Computed values

Task: estimate the M05 result for Ca6 F1 N1 Si2 in Fm-3m, cubic.
Answer: theoretical min. direct gap 1.074 eV

Task: estimate the r²SCAN+rVV10 result for PbC2O4 in C2/c (+0.8% biaxial strain in the (010) plane) (remark: doubtful).
Answer: conduction-band effective mass 2.93 m_0

Q: What does SevenNet-0 (machine-learned potential) give for Ca2ZnNSb in P21/m?
A: The bulk modulus K is 43 GPa.

Task: estimate the PBEsol result for Ca2 Ge3 Pd4 Sc1 in P-4m2, tetragonal.
Answer: average volume per atom 18.9 Å³/atom

Task: estimate the r2SCAN result for Al4 As3 In2 P3 in P3m1, trigonal (biaxially strained by +0.75% in the (0001) plane).
Answer: orientationally averaged effective hole mass (harmonic average) 0.295 m_0, E(ε) − E(0) 1.325 meV/atom and average in-plane stress (tensile positive) 1.212 GPa

Task: estimate the LDA result for As1 Cu2 P1 Zr8 in P4/m, tetragonal (at p = 20 GPa).
Answer: D(E) averaged from about 0.4 eV below to about 0.4 eV above EF 0.809 states/eV per atom

Q: What does PBEsol give for CdBi2O6 in P-31m?
A: The formation energy from the elements is -0.85 eV per atom.

Q: What does MACE-MPA-0 (machine-learned potential) give for Co1 Pt1 Rh1 V1 in Pmmm, orthorhombic?
A: The formation energy from the elements is -0.37 eV per atom.

Q: What does HSE12s give for MnIrCoPb in F-43m?
A: The min. optical phonon freq. at Γ (imag. as negative) is 123.9 cm^-1.

Task: estimate the r2SCAN result for AuZn5Ga4 in R-3m.
Answer: formation energy from the elements 0.04 eV per atom

Q: What does PBEsol give for C3 Ga1 Ge2 N1 Si1 in Pm, monoclinic?
A: The formation energy from the elements is 0.00 eV per atom.

Q: What does r²SCAN+SOC give for a sheet of MoReSe4?
A: The D(E) averaged from about 0.2 eV below to about 0.2 eV above EF is 0.516 states/eV per atom.

Q: What does PBEsol give for MoO3-II in P21/m (+3% uniaxial strain along [100], other dimensions held)?
A: The theoretical E_gap is 2.30 eV.
When unstrained MoO3 (orthorhombic layered, Pnma) is measured, the band gap is 3.0 eV.

Q: What does HSE06 give for Cd4 Mn1 S4 Se1 in I-4, tetragonal ((101)-layered antiferromagnetic order)?
A: The theoretical E_gap is 2.15 eV.

Task: estimate the r²SCAN+D3(BJ) result for CH8N4O4S in P-1, triclinic (at p = 1 GPa).
Answer: first-shell H bond distance (max.) 1.050 Å and (V − V0)/V0 -5.497 %

Task: estimate the HLE16 result for Ga5 In2 P7 in R3m, rhombohedral.
Answer: theoretical E_gap 1.50 eV